With GGA-PBEsol, we obtain for Ti3AlN (Pm-3m) a formation energy of -1.03 eV/atom.

Calculations on a 2D sheet of Bi3SbSeSTe4 with PBE0@PBE (remark: doubtful) yield an electron affinity of 3.90 eV.

Calculations on HYO2 (Pmn21) with AM05 yield a calculated smallest direct gap of 5.003 eV.

Calculations on lithium ferrophosphate (R-3) (+3% biaxial strain in the (0001) plane) with LDA+U (remark: not the ground state) yield a net magnetic moment of 0.00 μB/atom. In the lab, unstrained LiFePO4 (orthorhombic olivine, Pnma) shows a saturation moment per atom of 0.6286 μB (single crystal, in a saturating field, 5 K, pulsed-field magnetization).

With GW (G0W0@LDA), we obtain for CaMg2Sb2 (P-3m1) (+1% uniaxial strain along [11-20], other dimensions held) a calculated band gap of 1.34 eV.

With optB88-vdW, we obtain for Mg3PAs (Cmme) (+2.4% uniaxial strain along [001]) a calculated smallest direct gap of 0.339 eV.

Calculations on Zr2HfCN2 (P3m1) with GGA-PBE yield a density of 9.022 g/cm³, a mean distance to the nearest neighbour of 2.293 Å, a lattice constant a of 3.265 Å, a lattice constant c of 7.991 Å and a mean distance from the Zr site to its 6 nearest neighbours of 2.313 Å.

With GGA-PBE, we obtain for a 2D sheet of SnCdSe2 (remark: doubtful) an ionization energy of 4.78 eV.